1. C₄H₄TlI₃N₂ (P-1, no. 2), pressure: 2 GPa: r2SCAN+D3(BJ) cell parameter a 6.954 Å, unit-cell edge length b 9.104 Å, lattice parameter c 9.244 Å, crystallographic density Dx 4.434 g cm⁻³, mean nearest-neighbor separation 1.567 Å, shortest N–neighbor distance in the first coordination shell 1.328 Å
2. LuGaB2O6 (R-3), +3% biaxial strain in the (0001) plane: DFT-r2SCAN cell parameter a 4.881 Å, lattice parameter c 14.85 Å, crystallographic density Dx 5.890 g cm⁻³, mean nearest-neighbor separation 1.543 Å, shortest O–neighbor distance in the first coordination shell 1.391 Å, d_max from O to its first coordination shell 1.391 Å
3. hematophanite (Fe₃Pb₄O₈Cl), pressure: 3 GPa: DFT-r2SCAN cell parameter a 3.893 Å, lattice parameter c 15.20 Å, crystallographic density Dx 8.361 g cm⁻³, mean nearest-neighbor separation 2.167 Å, shortest Pb–neighbor distance in the first coordination shell 2.393 Å, d_max from Pb to its first coordination shell 2.765 Å [experimental value: Fe3Pb4O8Cl (hematophanite, P4/mmm) at ambient pressure: a = 3.91, c = 15.287 Å (X-ray diffraction), density 7.7 g/cm³]
4. In6P3AsSb2 (P3m1), +2% uniaxial strain along [0001]: DFT-r2SCAN cell parameter a 4.331 Å, lattice parameter c 21.84 Å, crystallographic density Dx 5.151 g cm⁻³, mean nearest-neighbor separation 2.629 Å, shortest P–neighbor distance in the first coordination shell 2.572 Å, d_max from P to its first coordination shell 2.629 Å
5. Ga₃AlLa₄O₁₂ (P-1, no. 2): DFT-HSE06 cell parameter a 5.454 Å, unit-cell edge length b 5.479 Å, lattice parameter c 7.724 Å, crystallographic density Dx 7.078 g cm⁻³, mean nearest-neighbor separation 2.035 Å
6. Ba₂Zn₂GeSn (P-6m2, no. 187), +3% [0001] uniaxial strain: DFT-r2SCAN cell parameter a 4.538 Å, lattice parameter c 10.20 Å, crystallographic density Dx 5.445 g cm⁻³, mean nearest-neighbor separation 2.942 Å, shortest Zn–neighbor distance in the first coordination shell 2.620 Å, d_max from Zn to its first coordination shell 2.620 Å
7. HfNi₆Ge₄ (P-6m2, no. 187): DFT-r2SCAN cell parameter a 6.745 Å, lattice parameter c 3.618 Å, crystallographic density Dx 9.566 g cm⁻³, mean nearest-neighbor separation 2.364 Å
8. ZrTiO4 (C2/m): DFT-r2SCAN cell parameter a 10.93 Å, unit-cell edge length b 3.938 Å, lattice parameter c 7.739 Å, crystallographic density Dx 4.324 g cm⁻³, mean nearest-neighbor separation 1.954 Å, lattice parameter β (conventional cell) 110.5 degrees [experimental value: ZrTiO4 (orthorhombic, Pbcn): density 5.15 g/cm³ (theoretical density from unit cell)]
9. RhCoCr₄ (F-43m, no. 216): DFT-r2SCAN cell parameter a 6.546 Å, crystallographic density Dx 8.756 g cm⁻³, mean nearest-neighbor separation 2.418 Å
10. InGa3PSb3 (P3m1): DFT-r2SCAN cell parameter a 4.281 Å, lattice parameter c 14.20 Å, crystallographic density Dx 5.306 g cm⁻³, mean nearest-neighbor separation 2.577 Å
11. TlSnAgS₃ (Cmcm, no. 63), under biaxial strain of -1.6% in the (001) plane: DFT-r2SCAN cell parameter a 3.800 Å, unit-cell edge length b 13.91 Å, lattice parameter c 10.66 Å, crystallographic density Dx 6.213 g cm⁻³, mean nearest-neighbor separation 2.530 Å, shortest Sn–neighbor distance in the first coordination shell 2.598 Å
12. Ga2Si2O7 (C2/m), -2.4% uniaxial strain along [001]: DFT-r2SCAN cell parameter a 6.277 Å, unit-cell edge length b 8.187 Å, lattice parameter c 4.556 Å, crystallographic density Dx 4.502 g cm⁻³, mean nearest-neighbor separation 1.673 Å, shortest Si–neighbor distance in the first coordination shell 1.584 Å
13. Cr₂Ti₃C₂N₃ (I4mm, no. 107), pressure: 8 GPa: DFT-PBEsol cell parameter a 2.920 Å, lattice parameter c 20.70 Å, crystallographic density Dx 5.903 g cm⁻³, mean nearest-neighbor separation 2.038 Å, shortest Ti–neighbor distance in the first coordination shell 2.048 Å, d_max from Ti to its first coordination shell 2.135 Å
14. high-temperature V₃O₅, pressure: 2.5 GPa: DFT-r2SCAN cell parameter a 10.01 Å, unit-cell edge length b 4.962 Å, lattice parameter c 6.988 Å, crystallographic density Dx 4.811 g cm⁻³, mean nearest-neighbor separation 1.897 Å, shortest V–neighbor distance in the first coordination shell 1.821 Å [experimental value: V3O5 (Magnéli phase, P2/c) at ambient pressure: density 4.76 g/cm³]
15. Sn₄AlIn₃ (Cmmm, no. 65): DFT-PBEsol cell parameter a 4.164 Å, unit-cell edge length b 4.775 Å, lattice parameter c 20.18 Å, crystallographic density Dx 7.005 g cm⁻³, mean nearest-neighbor separation 3.114 Å
16. C₁₈H₁₂F₄ (P-1, no. 2), -1% [010] uniaxial strain: HSE06+D3 cell parameter a 6.728 Å, unit-cell edge length b 7.219 Å, lattice parameter c 7.622 Å, crystallographic density Dx 1.466 g cm⁻³, mean nearest-neighbor separation 1.165 Å, shortest C–neighbor distance in the first coordination shell 1.079 Å [experimental value: C18H12F4 (P-1): a = 6.752, b = 7.414, c = 7.515 Å (single crystal, 183 K, single-crystal X-ray diffraction, on the paper's own axes)]
17. Cd2HgS3 (Cc): DFT-PBEsol cell parameter a 7.165 Å, unit-cell edge length b 12.41 Å, lattice parameter c 7.171 Å, crystallographic density Dx 5.766 g cm⁻³, mean nearest-neighbor separation 2.529 Å, lattice parameter β (conventional cell) 109.5 degrees
18. MgSe (R-3m, no. 166): HSE06+D3 cell parameter a 4.308 Å, lattice parameter c 21.50 Å, crystallographic density Dx 2.977 g cm⁻³, mean nearest-neighbor separation 2.544 Å [experimental value: MgSe (phase not stated): density 4.21 g/cm³]
19. Mo₁₄NbTi (Cmmm, no. 65): DFT-r2SCAN cell parameter a 6.330 Å, unit-cell edge length b 8.958 Å, lattice parameter c 8.930 Å, crystallographic density Dx 9.733 g cm⁻³, mean nearest-neighbor separation 2.723 Å
20. V2Pd3 (I4/mmm): DFT-r2SCAN cell parameter a 2.702 Å, lattice parameter c 19.36 Å, crystallographic density Dx 9.897 g cm⁻³, mean nearest-neighbor separation 2.661 Å
21. CdNiF₆ (R-3, no. 148), -1% [0001] uniaxial strain: DFT-HSE06 cell parameter a 5.134 Å, lattice parameter c 13.69 Å, crystallographic density Dx 4.546 g cm⁻³, mean nearest-neighbor separation 1.831 Å, shortest F–neighbor distance in the first coordination shell 1.771 Å, d_max from F to its first coordination shell 1.771 Å
22. AlCu₂Zr₅ (I4/mmm, no. 139): DFT-r2SCAN cell parameter a 4.331 Å, lattice parameter c 16.25 Å, crystallographic density Dx 6.648 g cm⁻³, mean nearest-neighbor separation 2.891 Å
23. NiCoFe₂B₄ (Amm2, no. 38): DFT-PBEsol cell parameter a 6.013 Å, unit-cell edge length b 2.830 Å, lattice parameter c 7.228 Å, crystallographic density Dx 7.361 g cm⁻³, mean nearest-neighbor separation 1.953 Å, shortest B–neighbor distance in the first coordination shell 1.823 Å
24. WNbC₂ (Pmm2, no. 25), +3% [100] uniaxial strain: DFT-r2SCAN cell parameter a 2.937 Å, unit-cell edge length b 8.930 Å, lattice parameter c 5.128 Å, crystallographic density Dx 11.14 g cm⁻³, mean nearest-neighbor separation 2.236 Å, shortest W–neighbor distance in the first coordination shell 2.218 Å
25. SnNi₃ (Fm-3m, no. 225), pressure: 8 GPa: DFT-r2SCAN cell parameter a 5.792 Å, crystallographic density Dx 10.07 g cm⁻³, mean nearest-neighbor separation 2.508 Å, shortest Ni–neighbor distance in the first coordination shell 2.508 Å, d_max from Ni to its first coordination shell 2.508 Å, ΔV/V -3.871 % [experimental value: SnNi3 (Fm-3m) at ambient pressure: a = 5.98 Å (diffraction)]
26. CdHg3MgTe5 (R3m), at 4.5 GPa: DFT-HSE06 cell parameter a 4.498 Å, lattice parameter c 54.73 Å, crystallographic density Dx 7.150 g cm⁻³, mean nearest-neighbor separation 2.742 Å, shortest Hg–neighbor distance in the first coordination shell 2.755 Å, d_max from Hg to its first coordination shell 2.765 Å
27. WVGe₄ (C2/m, no. 12), under biaxial strain of -0.8% in the (100) plane: DFT-r2SCAN cell parameter a 8.834 Å, unit-cell edge length b 3.269 Å, lattice parameter c 6.522 Å, crystallographic density Dx 9.967 g cm⁻³, mean nearest-neighbor separation 2.648 Å, shortest V–neighbor distance in the first coordination shell 2.639 Å
28. Al₂Ag₂S₃Te (C2, no. 5), +0.8% [001] uniaxial strain: DFT-HSE06 cell parameter a 12.04 Å, unit-cell edge length b 5.808 Å, lattice parameter c 6.076 Å, crystallographic density Dx 4.356 g cm⁻³, mean nearest-neighbor separation 2.383 Å, shortest Al–neighbor distance in the first coordination shell 2.265 Å
29. AgIn5 (I4/mcm): DFT-r2SCAN cell parameter a 7.187 Å, lattice parameter c 11.56 Å, crystallographic density Dx 7.583 g cm⁻³, mean nearest-neighbor separation 2.979 Å
30. Ge₂N₂O (Cmc2₁, no. 36), -0.75% [100] uniaxial strain: DFT-HSE06 cell parameter a 9.281 Å, unit-cell edge length b 5.797 Å, lattice parameter c 5.131 Å, crystallographic density Dx 4.554 g cm⁻³, mean nearest-neighbor separation 1.777 Å, shortest O–neighbor distance in the first coordination shell 1.749 Å [experimental value: Ge2N2O (Cmc21): a = 9.312, b = 5.755, c = 5.105 Å (diffraction, on the paper's own axes)]
31. AlSr₃ (P4/mmm, no. 123): DFT-r2SCAN cell parameter a 4.063 Å, lattice parameter c 10.45 Å, crystallographic density Dx 2.791 g cm⁻³, mean nearest-neighbor separation 3.593 Å
32. Ga₆TeSe₂S₃ (P3m1, no. 156), +0.5% [1-100] uniaxial strain: HSE06+D3 cell parameter a 3.739 Å, lattice parameter c 24.32 Å, crystallographic density Dx 4.525 g cm⁻³, mean nearest-neighbor separation 2.419 Å, shortest Te–neighbor distance in the first coordination shell 2.577 Å, d_max from Te to its first coordination shell 2.578 Å